PET-OMat-S (machine-learned potential) run on NiAg7 (space group Cmmm) finished: volume = 16.9 A^3/atom
GGA-PBE run on zinc(II) oxide (ZnO) finished: volume = 12.4 A^3/atom; vs measured: volume = 11.90 Å³/atom (293 K, diffraction)
MACE-MPA-0 (machine-learned potential) run on Ga3V3N8 (space group P-6), +1.6% uniaxial strain along [11-20] finished: volume = 13.4 A^3/atom
MACE-MPA-0 (machine-learned potential) run on Zr2SnO3 (space group P-6m2) (remark: doubtful: it relaxed to a cell whose proportions differ from the given one's by over 8%) finished: volume = 17.1 A^3/atom
GGA-PBE run on cadmium(II) telluride (CdTe) (space group P6422), uniaxially strained by -1% along [0001] finished: volume = 32.8 A^3/atom; vs measured: unstrained CdTe (F-43m): volume = 34.01 Å³/atom (diffraction)
r2SCAN+rVV10 run on Hg3Bi2S2Cl8 (space group C2/m) finished: volume = 26.5 A^3/atom; vs measured: volume = 26.40 Å³/atom (293 K, diffraction)
GGA-PBE run on wurtz-stannite MgCu2SiS4 finished: volume = 19.1 A^3/atom; vs measured: volume = 18.83 Å³/atom (293 K, diffraction)
GGA-PBEsol run on WMoN3F3 (space group Cm), under biaxial strain of +2.4% in the (100) plane finished: volume = 16.0 A^3/atom
SCAN run on BaFe2PAs (space group I4mm), under biaxial strain of -1.5% in the (110) plane finished: volume = 18.0 A^3/atom
PET-OMat-S (machine-learned potential) run on GaAl2P2As (space group Imm2) finished: volume = 21.7 A^3/atom
GGA-PBE run on B1 lanthanum monoarsenide, under biaxial strain of -0.5% in the (110) plane finished: volume = 29.5 A^3/atom; vs measured: unstrained LaAs (Fm-3m): volume = 28.72 Å³/atom (diffraction)
GGA-PBE run on Ni2GeSi (space group Pmn21), uniaxially strained by +1.5% along [100] finished: volume = 13.0 A^3/atom
optB88-vdW run on cubic perovskite lead hafnium oxide finished: volume = 14.1 A^3/atom; vs measured: PbHfO3 (Pbam): volume = 13.97 Å³/atom (diffraction)
GGA-PBE run on Sn5STe4 (space group I4/mmm), +0.5% biaxial strain in the (001) plane finished: volume = 31.8 A^3/atom
GGA-PBE run on Na2CoMnO4 (space group P-3m1) finished: volume = 10.3 A^3/atom
GGA-PBE run on TiSn3O8 (space group Immm), -3% uniaxial strain along [100] finished: volume = 12.0 A^3/atom
PET-OMAD-S (machine-learned potential) run on VWSi4 (space group Cmmm), uniaxially strained by +1% along [100] finished: volume = 13.1 A^3/atom
GGA-PBEsol run on Si2GeO6 (space group C222), under biaxial strain of +1% in the (100) plane finished: volume = 14.8 A^3/atom
MACE-MPA-0 (machine-learned potential) run on L21 Rh2CuSn, under biaxial strain of +1.2% in the (001) plane finished: volume = 15.2 A^3/atom; vs measured: unstrained Rh2CuSn (Fm-3m): volume = 14.51 Å³/atom (diffraction)
rev-vdW-DF2 run on CuGaCl4 (space group Cmmm), at 4 gigapascals finished: volume = 19.5 A^3/atom; vs measured: CuGaCl4 (P-42c) at ambient pressure: volume = 24.90 Å³/atom (288 K, diffraction)
r²SCAN run on Cs2NaBiI6 (space group P4/mmm), P4/mmm ordering, 33% unlike pairs finished: volume = 48.6 A^3/atom
PET-OMat-S (machine-learned potential) run on L12 PdFe3 (space group Pm-3m) finished: volume = 12.9 A^3/atom; vs measured: volume = 13.91 Å³/atom (diffraction)
GGA-PBE run on GaAlPSb (space group R3m) finished: volume = 25.1 A^3/atom
MACE-MPA-0+D3(BJ) (machine-learned potential) run on zirconium titanate (ZrTiO4) (space group P21/c) finished: volume = 11.7 A^3/atom
GGA-PBE run on MgLaScO4 (space group I4mm) finished: volume = 12.7 A^3/atom
PBE+D3(BJ) run on AlB7P8 (space group Pmm2) finished: volume = 16.0 A^3/atom
GGA-PBE run on magnetite (ferrosoferric oxide) (space group Fd-3m), under biaxial strain of -2.4% in the (001) plane (remark: not the ground state) finished: volume = 10.8 A^3/atom; vs measured: unstrained Fe3O4 (Fd-3m): volume = 10.54 Å³/atom (12 K, diffraction)
PET-OMat-S (machine-learned potential) run on InGaAl4As6 (space group P3m1) finished: volume = 24.5 A^3/atom
MACE-MPA-0 (machine-learned potential) run on Li7Mn4RhO12 (space group C2) finished: volume = 9.2 A^3/atom
GGA-PBE run on MnFe2Co (space group Pmmm), -1.5% uniaxial strain along [100] finished: volume = 11.3 A^3/atom
TPSS run on B11 TiAg (space group P4/nmm), +0.75% uniaxial strain along [100] finished: volume = 17.0 A^3/atom; vs measured: unstrained TiAg (P4/mmm): volume = 17.17 Å³/atom (diffraction)
GGA-PBE run on lead titanium oxide (PbTiO3) (space group Amm2) finished: volume = 13.0 A^3/atom; vs measured: PbTiO3 (P4mm): volume = 12.67 Å³/atom (158 K, diffraction)